Simulation summary

MACE-MPA-0+D3(BJ) (machine-learned potential) gives BaSrHf2O6 (space group P4/mmm) a formation energy of -3.62 eV per atom.
r2SCAN meta-GGA predicts that Mn3Fe2Pt3Ni4 (space group Pm) (remark: not the ground state; doubtful: it includes the strain energy of another functional's geometry) has a formation energy of -0.22 eV per atom.
As measured, ZrO2 (P21/c) has a formation enthalpy of -258.2 kcal/mol (baddeleyite). DFT (PBEsol) gives m-zirconium(IV) oxide a formation energy of -3.55 eV per atom.
TPSS gives TaPO5 (space group C2/c) (remark: doubtful: it includes the strain energy of another functional's geometry) a formation energy of -2.56 eV per atom.
In the lab, AuSn4 (Aea2) shows a formation enthalpy of -39.5 kJ/mol (solution calorimetry). DFT (PBEsol) predicts that eta-AuSn4 (space group Ccce) (remark: doubtful: it includes the strain energy of another functional's geometry) has a formation energy of -0.13 eV per atom.
r2SCAN meta-GGA gives Cs4SnGeICl11 (space group Cm) a formation energy of -1.68 eV per atom.
MACE-MPA-0 (machine-learned potential) gives TaNbAsP (space group Imm2) a formation energy of -0.74 eV per atom.
r2SCAN meta-GGA predicts that SrTeO3 (space group P21/m) (remark: doubtful: it includes the strain energy of another functional's geometry) has a formation energy of -2.12 eV per atom.